Computed values

crystal  space group  case  experimental value  theory  result
MgCr2O4  Cmcm  -  MgCr2O4 (Fd-3m): volume = 10.33 Å³/atom (diffraction)  SCAN  volume per atom 9.3 A^3/atom
Sm2Ti2O5S2  I4/mmm  -  -  vdW-DF2  formation energy from the elements -3.15 eV/atom
dimolybdenum nitride  I4₁/amd  -  Mo2N (fcc, Fm-3m): Young's modulus = 401 GPa (film, nanoindentation)  DFT (PBE)  isotropic modulus of rigidity 95.8 GPa; effective isotropic Young modulus Y 259 GPa; effective isotropic Poisson ratio 0.352; elastic stiffness c11 556 GPa; elastic stiffness c12 134 GPa; elastic stiffness c13 220 GPa
wurtzite MgTe  P63mc  on the r2SCAN+rVV10 structure  band gap = 3.49 eV (β, wurtzite, direct)  r2SCAN+rVV10 with independent particles and HSE06's gap, where absorption reaches 1 per μm  calculated opt. band gap 3.40 eV